Calculated properties

Within r²SCAN, the (100) facet of L21 Ru2TiGe is found to have a workfunction of 3.5 eV.
The (100) facet of Sc2TiAl6 (I41/amd) was studied in r²SCAN, where its workfunction equals 4.2 eV.
The (130) facet of ScTa2C3 (Immm) was studied in r²SCAN, where its workfunction equals 3.6 eV.
The (11-20) facet of Ho2ScNi2 (R-3) (NSP calculation) was studied in r²SCAN, where its workfunction equals 3.0 eV.
The (001) facet of W2NiRu (Cmcm) (NSP calculation) was studied in r²SCAN, where its workfunction equals 5.0 eV.
The (001) facet of FePd (P4/nmm) was studied in r²SCAN, where its workfunction equals 4.7 eV.
The (0001) facet of α-Ti (P63/mmc) was studied in r²SCAN, where its workfunction equals 4.5 eV. Measurements on it find a work function of 4.45 eV ((0001) face).
Within r²SCAN, the (130) facet of CaSc3O5 (Cmcm) is found to have a workfunction of 2.3 eV.
The (0001) surface of CsSc2SnTe2 (P-3m1) was studied in r²SCAN, where its workfunction equals 1.2 eV.
Within GGA-PBEsol, the (310) facet of Sm4Re3Al5 (C2221) is found to have a workfunction of 3.7 eV.
Within r²SCAN, the (10-12) facet of HfTi2 (P6/mmm) is found to have a workfunction of 3.6 eV.
Within r²SCAN, the (311) facet of Os2FeSb (Fm-3m) is found to have a workfunction of 4.6 eV.
The (100) facet of Ta4NbWRe4 (I4/mmm) was studied in r²SCAN, where its workfunction equals 4.8 eV.
Within r²SCAN, the (0001) surface of Zr4C2O3 (R-3m) is found to have a workfunction of 4.5 eV.
Within r²SCAN, the (113) facet of ScTiRu4AlSi (P4/mmm) is found to have a workfunction of 4.1 eV.
The (212) facet of Pt2NiAl (P4/mmm) was studied in r²SCAN+rVV10, where its workfunction equals 4.9 eV.